We ran r2SCAN+rVV10 on Sr4Th3Sn2As8 in R-3m and found that its volume is 28.8 Å³/atom.
When LaTaO₄ (lanthanum tantalate) in Pbcm is calculated with r2SCAN, the volume is 13.8 Å³/atom. Measurements on LaTaO4 (Cmc21) find a volume of 13.63 Å³/atom (diffraction).
When HfCu₆Ga₄Al₂ in Immm is calculated with PBEsol, the volume is 13.7 Å³/atom.
We ran r2SCAN on GaAlB₂O₆ in C2/c and found that its volume is 8.3 Å³/atom.
We ran r2SCAN on IrAl in P2₁3 and found that its volume is 14.0 Å³/atom.
When Fe2TiO4 in Fd-3m is calculated with HSE06, the volume is 11.0 Å³/atom. As measured, it has a volume of 11.14 Å³/atom (diffraction).
We ran r2SCAN+rVV10 on PbHfS3 in Pnma and found that its volume is 22.8 Å³/atom. In experiments on it, the volume is 23.40 Å³/atom (diffraction).
When KTi2O2N in P-3m1 is calculated with r2SCAN, the volume is 11.3 Å³/atom.
We ran r2SCAN on MnNiAl₂ in P4/mmm and found that its volume is 12.7 Å³/atom.
When Cs3Ti2ON3 in Pnma is calculated with r2SCAN, the volume is 23.2 Å³/atom.
We ran rev-vdW-DF2 on Sr₄Sm₄Ga₃AlO₁₆ in P-1 and found that its volume is 12.9 Å³/atom.
We ran r2SCAN on Zr₄Ta₄N₁₁ in P-1 and found that its volume is 13.9 Å³/atom.
When Y2Si3 in Amm2 is calculated with r2SCAN+rVV10, the volume is 20.3 Å³/atom.
When Cs₁₆Ag₇Bi₈InBr₄₈ in R-3 is calculated with HSE06, the volume is 38.0 Å³/atom.
We ran r2SCAN+rVV10 on Al₂SnS₄ in P4₃2₁2 and found that its volume is 23.1 Å³/atom.
We ran r2SCAN+rVV10 on AlSiNTe₂ in P3m1 and found that its volume is 26.0 Å³/atom.
We ran r2SCAN on Zn₂₄Se₆S₁₇ in Pm and found that its volume is 20.3 Å³/atom.
When ScWO₅ in C2/c is calculated with r2SCAN+U, the volume is 16.3 Å³/atom.
When AgZnF₄ in P2₁/c is calculated with r2SCAN, the volume is 12.9 Å³/atom.
When Ni₃Pt₁₁ in P2/m is calculated with r2SCAN, the volume is 14.6 Å³/atom.
We ran HSE06 on SrTa₂O₆ (strontium metatantalate) in I4/mmm and found that its volume is 13.7 Å³/atom. When SrTa2O6 (Pnma) is measured, the volume is 13.12 Å³/atom (diffraction).
When MgHgSn₂P₄ in I-4 is calculated with r2SCAN+rVV10, the volume is 24.9 Å³/atom.
We ran PBEsol on PtSi₂ in Fm-3m and found that its volume is 15.9 Å³/atom.
When Ag₂₀Ge₁₀OS₂₀ in P-1 is calculated with HSE06, the volume is 22.5 Å³/atom.